Simulation summary

LDA gives NbCo2Al (P4/mmm) (on the lattice of NbRu2Al) a net magnetization of 0.40 Bohr magnetons per atom. As measured, unstrained NbCo2Al (Fm-3m) has a saturation moment per atom of 0.3375 μB.
r²SCAN gives CoSn (Pm-3m) (on the lattice of CoGa) a net magnetization of 0.28 Bohr magnetons per atom.
r²SCAN gives TiRuAl (I4mm) a net magnetization of 0.32 Bohr magnetons per atom.
PW91 gives VH$_{2}$ (Fm$\bar{3}$m) (lattice fixed to that of NbH$_{2}$) a net magnetization of 0.00 Bohr magnetons per atom.
MS2 gives ScNiBi (F$\bar{4}$3m) (lattice fixed to that of YNiBi) a net magnetization of 0.00 Bohr magnetons per atom.
PBE gives CoAuAl$_{2}$ (Fm$\bar{3}$m) (lattice fixed to that of CoCuAl$_{2}$) a net magnetization of 0.00 Bohr magnetons per atom.
revPBE gives Ni2Si (I4/mmm) (on the lattice of Pt2Si) a net magnetization of 0.00 Bohr magnetons per atom.
AM05 predicts that B2 CoGa (Pm-3m) (on the lattice of CoAl) has a net magnetization of 0.00 Bohr magnetons per atom.
PBE predicts that CoNi$_{3}$Al$_{4}$ (Im$\bar{3}$m) has a net magnetization of 0.13 Bohr magnetons per atom.
PBE gives VWSi (F$\bar{4}$3m) a net magnetization of 0.36 Bohr magnetons per atom.
PBEsol gives VSe (P63/mmc) (on the lattice of NiSe) a net magnetization of 0.55 Bohr magnetons per atom.
LDA predicts that NiCu (R$\bar{3}$m) (lattice fixed to that of PtCu) (remark: doubtful) has a net magnetization of 0.14 Bohr magnetons per atom.
PBE predicts that TaNi$_{3}$ (I4/mmm) (lattice fixed to that of TaGa$_{3}$) has a net magnetization of 0.00 Bohr magnetons per atom.
PBEsol predicts that WRhCo$_{2}$ (P4/mmm) has a net magnetization of 0.14 Bohr magnetons per atom.
PBE gives NiRuCu$_{2}$ (I4/mmm) a net magnetization of 0.49 Bohr magnetons per atom.
PBEsol gives MoAu$_{3}$ (Fm$\bar{3}$m) (remark: not the ground state) a net magnetization of 0.15 Bohr magnetons per atom.
r²SCAN gives NiRu (R$\bar{3}$m) (lattice fixed to that of NiCu) a net magnetization of 0.00 Bohr magnetons per atom.
HSE06 gives RuCoSi (F-43m) a net magnetization of 0.99 Bohr magnetons per atom.
PBE predicts that VSc (Pm$\bar{3}$m) (remark: not the ground state) has a net magnetization of 1.68 Bohr magnetons per atom.
PBE+rVV10L gives VMoSi (F$\bar{4}$3m) (lattice fixed to that of VCoSi) a net magnetization of 0.34 Bohr magnetons per atom.
r²SCAN predicts that NiAl (P-6m2) (on the lattice of AgAl) has a net magnetization of 0.00 Bohr magnetons per atom.
PBEsol gives TaCo$_{3}$ (Pm$\bar{3}$m) (lattice fixed to that of TaIr$_{3}$) a net magnetization of 0.46 Bohr magnetons per atom.
r²SCAN gives TiGa2 (P6/mmm) a net magnetization of 0.19 Bohr magnetons per atom.
PBE predicts that Hf$_{3}$VN$_{4}$ (Pm$\bar{3}$m) (remark: not the ground state) has a net magnetization of 0.26 Bohr magnetons per atom.